When tetragonal Fe2RuIrCe4Si4 (I-42m) is calculated with r2SCAN meta-GGA (remark: doubtful: it includes the strain energy of another functional's geometry), the mixing energy relative to Ce2RuFeSi2 and Ce2IrFeSi2 in the P-4m2 structure is 2.041 meV/atom.

When an orthorhombic ordered Zr0.5Ti0.5Ge(010) slab (Amm2) (slab thickness = 3.9 Å) is calculated with DFT-LDA, the density of electronic states g(E) within roughly 0.2 eV on either side of the Fermi level is 1.142 states/eV per atom.

We ran HSE06 hybrid DFT on Ti-site Fe (Fe_{Ti}) in tetragonal TiSrO3 (P4mm) (12.5% Fe doping, -0.8% biaxial strain in the (001) plane) and found that its computed energy gap between occupied and unoccupied states is 0.000 eV, its total spin magnetic moment of the cell is 2 Bohr magnetons and its largest on-site spin moment is 1.707 Bohr magnetons.

We ran PET-OMat-S (machine-learned potential) on tetragonal S (P4/mmm) and found that its atomic volume is 17.2 A^3/atom. Experimentally, S (Fddd) has a volume of 25.78 Å³/atom (diffraction).

When the (110) surface of ZrTi2N3 (I4/mmm) (6.5 Å film) is calculated with DFT (PBEsol), the density of electronic states g(E) within roughly 0.2 eV on either side of the Fermi level is 0.386 states/eV per atom.

We ran RPBE on Cd4Te3S (P-43m) and found that its Debye temperature from elastic constants is 157.2 K.

We ran DFT-LDA on Ti-site Ag (Ag_{Ti}) in rutile TiO2 (1/16 substitution) and found that its total spin magnetic moment of the cell is 1 Bohr magnetons and its largest on-site spin moment is 0.289 Bohr magnetons.

When a 2D form of GaIn2Se2S is calculated with DFT (PBEsol), the mixing energy relative to isostructural In3Se2S and Ga3Se2S sheets is 10.33 meV/atom.

When cubic NiVSi (F-43m) is calculated with DFT-LDA (remark: doubtful: it includes the strain energy of another functional's geometry), the E_form is -0.35 eV/atom.

When Ge-site Bi (Bi_{Ge}) in rutile GeO2 (P42/mnm) (1/8 substitution) is calculated with HSE06 hybrid DFT (remark: doubtful), the computed widest band gap in the vicinity of the Fermi level is 1.312 eV, the total spin magnetic moment of the cell is 0.000 Bohr magnetons and the largest on-site spin moment is 0.000 Bohr magnetons. In experiments on undoped GeO2 (rutile, P42/mnm), the band gap is 4.68 eV.

We ran r2SCAN meta-GGA on Nb-site Ta (Ta_{Nb}) (site 5 of 8) in monoclinic Nb2CN (Pm) (1/16 substitution) (remark: doubtful: the cells may differ in a second way, such as a distortion that only some of them made, so their differences needn't come from the stated change) and found that its density of electronic states g(E) within roughly 0.4 eV on either side of the Fermi level is 0.342 states/eV per atom.

When a trigonal ordered Cd0.25Hg0.25Zn0.5S(11-20) slab (P3m1) (slab thickness = 7.9 Å) is calculated with HSE06@PBE, the electron affinity χ is 3.86 eV.

We ran DFT (PBE) on an orthorhombic FeMoP(100) slab (Pnma) (slab thickness = 11.7 Å) (remark: doubtful: it includes the strain energy of another functional's geometry) and found that its γ_surf is 3.01 J m-2.

We ran DFT (PBEsol) on a neutral O interstitial (O_{i}) in monoclinic ordered YTa0.5Nb0.5O4 (C2) (24 atoms per supercell, pure elements as reference) and found that its defect formation energy is 1.33 eV.

We ran r2SCAN meta-GGA on P-site Se (Se_{P}) (next to 4 Al) in trigonal Al2BP3 (P3m1) (doped with 8.33% selenium) and found that its unit-cell edge length a is 3.663 Å, its lattice parameter c is 9.150 Å, its mean distance between the dopant and its 4 nearest neighbours is 2.459 Å and its relative change in volume per atom is 0.837 %.

We ran rev-vdW-DF2 on the (100) surface of In2AlP2As (Imm2) (8.3 Å film) and found that its computed direct band gap is 1.377 eV.